crystal; space group; method; ΔHf [eV/atom]; observed
tetragonal Zr2Ag; I4/mmm; rev-vdW-DF2; -0.13; -
rhombohedral Ce15B8N25; R-3c; revPBE+D3; -1.43; -
EuSe2; I4/mcm; r²SCAN+D3; -1.60; -
Mo5Ge3; P63/mcm; PBEsol; -0.07; -
orthorhombic AgVO2(IO3)2; Pccn; PBE; -0.82; -
triclinic TlInP2Se6; P-1; r²SCANh; -0.40; -
rhombohedral bismuth iodide; R-3; revPBE+D3; -0.45; formation enthalpy = -150.7 kJ/mol (298 K)
monoclinic BeAlSiO4(OH); P2_1/c; MS2; -2.64; formation enthalpy = -2533 kJ/mol (euclase, 298 K)
cubic Co2MnSn; Fm-3m; OFR2; -0.14; formation enthalpy = -62.41 kJ/mol (powder, 298 K, high-temperature direct synthesis calorimetry)
monoclinic NaSb; P2_1/c; optB86b-vdW; -0.35; formation enthalpy = -66.2 kJ/mol
rock-salt CaO; Fm-3m; BLYP; -3.14; formation enthalpy = -152 kcal/mol (NaCl structure)
CdI2-type germanium(II) iodide; P-3m1; rVV10; -0.37; formation enthalpy = -92 kJ/mol, or -0.318 eV/atom (298 K)
NaCl-type tin monotelluride; -; r²SCAN+D3; -0.28; formation enthalpy = -61.2 kJ/mol, or -0.317 eV/atom (NaCl structure (B1), 298 K)
NaCl-type sodium bromide; -; rVV10; -1.62; formation enthalpy = -361 kJ/mol, or -1.871 eV/atom (compiled standard enthalpy)
B2 LaMg; Pm-3m; revTPSS; -0.11; formation enthalpy = -4.3 kcal/mol (298 K)
Mn2ZnAs2; P-3m1; PBEsol; 0.12; -